Simulation summary

Na7Mg8CdOF23 (space group P1), (001) face by r2SCAN+rVV10 → surface energy 0.90 J m⁻²
CsAgHfTe3 (space group Cmcm) by r2SCAN+rVV10 → mass density 6.75 g/cm^3, energy relative to competing phases 39 meV atom⁻¹, cohesive energy per atom 3.91 eV/atom
VNi2Bi (space group Cmcm) by r²SCAN → cell volume per atom 17.2 Å3/atom
Ru2HfSi (space group Fm-3m) by r2SCANh → formation energy from the elements -0.97 eV/atom
Y5Ge3 (space group P63/mcm), nitrogen at an interstitial site by r²SCAN → binding energy for single-N insertion 3.69 eV, volume change on inserting one N atom -4.0 Å3, Δμ_tot of the cell upon incorporation of a single N atom 0.00 μB
Zn2TeO5 (space group Cmcm) by HSE06 → magnetic moment per atom 0.00 μB per atom
Ta5Cu3 (space group I4/mcm) by r²SCAN → cell volume per atom 15.8 Å3/atom
Ba4RuZn (space group R-3m) by r²SCAN → cell volume per atom 39.6 Å3/atom
Na2MgSnS4 (space group P2/m), (111) surface by r2SCAN+rVV10 → E_vac − E_VBM 5.70 eV
Bi5Sc3O12 (space group I-43m) by r²SCAN → mass density 7.52 g/cm^3, energy relative to competing phases 95 meV atom⁻¹, cohesive energy per atom 5.03 eV/atom
pyrochlore Eu2Pt2O7 by r²SCAN → mass density 9.79 g/cm^3, energy relative to competing phases -144 meV atom⁻¹, cohesive energy per atom 5.15 eV/atom
Cu3Ag (space group P4/nmm) by r²SCAN → elongation ratio of the Wulff shape 1, degree of flatness of the equilibrium particle shape 1.34, surface area fraction of the dominant form on the equilibrium crystal shape 29 %, Wulff-shape surface energy Σγ_hkl A_hkl/ΣA_hkl 1.28 J m⁻², formation energy of a 5 nm nanoparticle 0.191 eV/atom, equilibrium morphology sphericity 0.93
NaPd3Si2 (space group Imma) by r²SCAN → modulus of rigidity (G) 53 GPa, Young's modulus E 140 GPa
CuGe2P3 (space group Cc) by r²SCAN → compression modulus 90 GPa [measured: CuGe2P3 (alloy, F-43m): bulk modulus = 86.7 GPa]
HfNb4O8 (space group Cmce) by r²SCAN → cell volume per atom 12.3 Å3/atom
MgCrZr2N4 (space group I4/mmm) by r²SCAN → site magnetic moment (max.) 2.59 μB, μ0M 0.39 T, abs(P(EF)) 33 %, energetic preference for ferromagnetism over the lowest-lying alternative ordering 38.2 meV per magnetic atom